Ba₂Lu₂O₅ (space group Ima2, no. 46) / DFT (r2SCAN) / lattice constant a: 16.55 Å / lattice constant b: 6.312 Å / lattice constant c: 6.132 Å
ZrSnSe4 (space group Cmc21), Bi substituting for Zr, 1 in 6 / r2SCAN+D3(BJ) / lattice constant a: 3.880 Å / lattice constant b: 15.22 Å / lattice constant c: 10.92 Å / mean distance from the doped site to its 8 nearest neighbours: 3.032 Å / change in volume per atom: 1.379 %
Zn₂SnGeN₄ (space group I-4, no. 82), Al-for-Zn substitution (Al_{Zn}) (site 1 of 2), 1 in 8 / DFT (r2SCAN) / lattice constant a: 4.657 Å / lattice constant c: 9.169 Å / mean distance from the doped site to its 4 nearest neighbours: 1.911 Å / change in volume per atom: 0.127 %
enargite-type Cu₃SbS₄, Hg-for-Cu substitution (Hg_{Cu}) (site 1 of 2), 1 in 12 / DFT (r2SCAN) / lattice constant a: 7.603 Å / lattice constant b: 6.583 Å / lattice constant c: 6.363 Å / mean distance from the doped site to its 4 nearest neighbours: 2.571 Å / change in volume per atom: 2.860 %
Pd₅Zn₆ (space group C2/m, no. 12) / DFT (r2SCAN) / lattice constant a: 7.225 Å / lattice constant b: 12.88 Å / lattice constant c: 4.317 Å
Li2NiIn (space group F-43m), Au substituting for Li (next to 4 Li and 4 Ni), 1 in 16 / DFT (r2SCAN) / lattice constant a: 6.158 Å / mean distance from the doped site to its 8 nearest neighbours: 2.648 Å / change in volume per atom: 0.034 %
TiTaMoCo (space group F-43m, no. 216) / DFT (r2SCAN) / lattice constant a: 6.191 Å / density: 10.74 g/cm³ / mean distance to the nearest neighbour: 2.681 Å / shortest distance between two atoms: 2.681 Å
SrSi₂ (space group P-3m1, no. 164) / DFT (r2SCAN) / lattice constant a: 3.977 Å / lattice constant c: 5.139 Å / density: 3.392 g/cm³ / mean distance to the nearest neighbour: 2.672 Å / mean distance from Sr to its 6 nearest neighbours: 3.166 Å; vs expt.: SrSi2 (cubic, P4332): density 3.35 g/cm³
SnGeSi (space group P-3m1, no. 164) / DFT (r2SCAN) / lattice constant a: 4.130 Å / lattice constant c: 10.41 Å
hexagonal GeSb4Te7 (space group P-3m1) / r2SCAN+rVV10 / lattice constant a: 4.269 Å / lattice constant c: 24.13 Å; vs expt.: a = 4.27, c = 23.84 Å (powder, X-ray diffraction)
Mg₂Ge (space group P31m, no. 157), Li-for-Mg substitution (Li_{Mg}) (4-fold site), 1 in 18 / DFT (r2SCAN) / lattice constant a: 7.077 Å / lattice constant c: 4.081 Å / mean distance from the doped site to its 4 nearest neighbours: 2.692 Å / change in volume per atom: -1.013 %
La₂Ni₃IrGe₄ (space group Cmm2, no. 35) / DFT (r2SCAN) / lattice constant a: 5.998 Å / lattice constant b: 6.031 Å / lattice constant c: 9.736 Å
NaCl-type GaN, Ag-for-Ga substitution (Ag_{Ga}), 1 in 16 / DFT (r2SCAN) / lattice constant a: 4.245 Å / mean distance from the doped site to its 6 nearest neighbours: 2.231 Å / change in volume per atom: 2.048 %
Sr4OCl6 (space group P63mc), Ba substituting for Sr (10-fold site), 1 in 16 / hybrid DFT (HSE06) / lattice constant a: 9.523 Å / lattice constant c: 7.302 Å / mean distance from the doped site to its nearest neighbour: 2.470 Å / change in volume per atom: 0.828 %
Sr₃IrN₃ (space group P6₃/m, no. 176), C-for-N substitution (C_{N}), 1 in 12 / DFT (r2SCAN) / lattice constant a: 7.714 Å / lattice constant c: 5.303 Å / mean distance from the doped site to its nearest neighbour: 1.775 Å / change in volume per atom: 1.052 %
rock-salt CdS (space group Fm-3m), Sc substituting for Cd, 1 in 16 / DFT (PBEsol) / lattice constant a: 5.399 Å / mean distance from the doped site to its 6 nearest neighbours: 2.617 Å / change in volume per atom: 0.138 %
MoSTe, 2D sheet / DFT (r2SCAN) / lattice constant a: 3.369 Å / lattice constant b: 5.801 Å / height between the outermost atoms: 3.673 Å
Cs₂TiF₆ (space group Fm-3m, no. 225) / hybrid DFT (HSE06) / lattice constant a: 9.189 Å / density: 3.661 g/cm³ / mean distance to the nearest neighbour: 2.180 Å / shortest distance between two atoms: 1.867 Å; vs expt.: a = 8.96 Å (cubic, X-ray diffraction); Cs2TiF6 (P-3m1): density 4.1 g/cm³
Ba₂IrGaN (space group P4/mmm, no. 123), Cs-for-Ba substitution (Cs_{Ba}), 1 in 12 / DFT (r2SCAN) / lattice constant a: 5.915 Å / lattice constant c: 3.739 Å / mean distance from the doped site to its 2 nearest neighbours: 3.108 Å / change in volume per atom: 1.303 %
Po2Bi2Se (space group R-3m), Br substituting for Se, 1 in 7 / r2SCAN+D3(BJ) / lattice constant a: 4.404 Å / lattice constant c: 30.80 Å / mean distance from the doped site to its 6 nearest neighbours: 3.259 Å / change in volume per atom: 0.588 %
Sn₂Ge₆Se₇Te (space group Pm, no. 6) / r2SCAN+rVV10 / lattice constant a: 9.152 Å / lattice constant b: 3.920 Å / lattice constant c: 11.26 Å
TaNbCAs (space group P-3m1, no. 164), Sn-for-As substitution (Sn_{As}), 1 in 8 / DFT (r2SCAN) / lattice constant a: 3.336 Å / lattice constant c: 12.01 Å / mean distance from the doped site to its 6 nearest neighbours: 2.776 Å / change in volume per atom: 1.287 %
Mg₂Cd₂S₃Se (space group Cmmm, no. 65) / DFT (r2SCAN) / lattice constant a: 7.647 Å / lattice constant b: 10.84 Å / lattice constant c: 3.822 Å
MgLa2MnC (space group P4/mmm), N substituting for C, 1 in 6 / DFT (r2SCAN) / lattice constant a: 5.486 Å / lattice constant c: 3.901 Å / mean distance from the doped site to its 2 nearest neighbours: 1.978 Å / change in volume per atom: -0.658 %